First-principles data

## ordered TiSi0.75Ge0.25 in Fmmm
PBE results
remark: doubtful: it includes the strain energy of another functional's geometry
formation energy: -0.50 eV atom⁻¹

## Ba2Ag2PBi in P-6m2
PBE+D4 results
remark: doubtful
D(E) averaged from about 0.4 eV below to about 0.4 eV above E_F: 0.119 states/eV per atom

## ordered Mg0.2Cd0.4Zn0.4Te (010) surface in Imm2, film thickness 8.9 Å
PBEsol results
theoretical minimum direct band gap: 1.659 eV

## ordered In0.5Ga0.5S in P-3m1, two-dimensional crystal, 2 layers thick
CHGNet 0.3.0+D3(BJ) (machine-learned potential) results
cleaving energy: 0.37 J m⁻²

## MoReS4 in Pmma
rev-vdW-DF2 results
V/N: 17.6 Å³ per atom

## MoGeSi in I4mm, (110) surface, 11.5 Å film
LDA results
D(E) averaged from about 0.2 eV below to about 0.2 eV above E_F: 0.546 states/eV per atom

## D019 trititanium aluminide (0001) surface, film thickness 6.9 Å
PBE results
vacuum work function: 4.30 eV

## titanium monosilicide, thin (100)-oriented layer, around 13 angstroms thick, outermost silicon swapped out for aluminum
PBEsol results
average nearest-neighbor distance: 2.470 angstrom
height difference Δz between the highest and lowest atoms: 11.51 angstrom
minimum distance d_min from a substitution site to any atom in the rest of the slab: 2.446 angstrom

## TaVO5 in P21/m
HSE06 results
theoretical E_gap: 3.00 eV

## VCo2NiSi2 in P21/m
MACE-MPA-0 (machine-learned potential) results
lowest zone-centre optic mode frequency (negative when imaginary): 111.9 cm^-1

## Mg4ZnO5 in I4/m, Li substituting for Zn, 1 in 4
PBE results
remark: doubtful: the moment doesn't fit the electron count, so bands are partly filled on this k-mesh
M_tot per cell: 0.893 μB
maximum site-projected spin moment: 0.120 μB

## t-tellurium (0001) surface, film thickness 18.0 Å
PET-MAD-S 1.6 (machine-learned potential) results
remark: doubtful: this method may have relaxed the cell to another structure than the given one
E_surf: 0.51 J m⁻²

## CsSrBrCl2 in P4mm
LAK results
formation energy: -2.59 eV atom⁻¹

## ordered W0.5Mo0.5S2 in Cm, two-dimensional crystal, 1-layer slab
PBE+D3(BJ) results
E_vac − E_VBM: 5.77 eV

## chalcopyrite copper aluminum diselenide
PBEsol results
theoretical largest gap near E_F: 0.950 eV
theoretical HOMO-LUMO gap: 0.950 eV
lab value: band gap = 2.67 eV (295 K)

## H4 Nb1 Ti1 in R-3m, neutral Ti vacancy defect (Vac_{Ti}), 24 atoms/cell
WC results
D(E) averaged from about 0.4 eV below to about 0.4 eV above E_F: 0.305 states/eV per atom

## antifluorite rubidium selenide (111) surface, film thickness 9.2 Å
PBEsol results
CBM depth below vacuum: 1.32 eV

## zirconia in P42/nmc, P substituting for O (P_{O}), 1 out of 16
HSE06@PBE results
theoretical largest gap near E_F: 1.838 eV
theoretical HOMO-LUMO gap: 1.262 eV
M_tot per cell: 1 μB
maximum site-projected spin moment: 0.222 μB
lab value: undoped ZrO2 (tetragonal, P42/nmc): band gap = 5.8 eV

## Ni2SiGe in Pmc21
MACE-MPA-0 (machine-learned potential) results
lowest zone-centre optic mode frequency (negative when imaginary): 121.4 cm^-1

## ScAlAs2 in R-3m
MACE-MPA-0 (machine-learned potential) results
formation energy: -0.69 eV atom⁻¹

## MgZnSnSiO6 in R3
PBEsol results
V/N: 10.2 Å³ per atom

## MgZn3O4 in P3m1
PBE results
V/N: 12.3 Å³ per atom

## tantalum, thin (110)-oriented layer, around 14 angstroms thick, outermost tantalum swapped out for titanium
PBE results
theoretical E_gap: 0.00 eV

## lead sulfide, thin (001)-oriented layer, around 12 angstroms thick, outermost lead swapped out for tin
rVV10 results
E_vac − E_VBM: 4.66 eV

## Ag4 Cu1 Mg3 in C222
EAM (force field) results
remark: doubtful: it relaxed to a cell whose proportions differ from the given one's by over 8%
bulk modulus B: 79 GPa

## ordered Ta0.5Nb0.5Ru (110) surface in P4/mmm, film thickness 4.3 Å
PBE results
average nearest-neighbor distance: 2.621 angstrom
height difference between the highest and lowest nuclei in the film: 2.152 angstrom
minimum interatomic distance: 2.612 angstrom

## ordered Cs0.75Rb0.25BaI3 in Pm
vdW-DF-C09 results
theoretical E_gap: 3.96 eV

## Mo1 Si6 Ta1 W1 (100) surface in Fmm2, film thickness 9.1 Å
r2SCAN results
E_surf: 2.29 J m⁻²

## ordered InSe0.5S0.5 in R3m, two-dimensional crystal, 1-layer slab
PET-MAD-S 1.6+D3(BJ) (machine-learned potential) results
formation energy: -0.65 eV atom⁻¹

## wurtzite aluminum nitride in P63mc, Sn substituting for Al (Sn_{Al}), 1 out of 18
PBEsol results
M_tot per cell: 0.924 μB
maximum site-projected spin moment: 0.173 μB

## C2 Ta1 V1 (110) surface in P4/mmm, film thickness 8.7 Å
PBE results
average nearest-neighbor distance: 2.074 angstrom
height difference between the highest and lowest nuclei in the film: 6.636 angstrom
minimum interatomic distance: 1.937 angstrom

## ordered W0.5Mo0.5STe in Cm, two-dimensional crystal, 1-layer slab
HSE06@PBE results
remark: doubtful
E_vac − E_VBM: 4.57 eV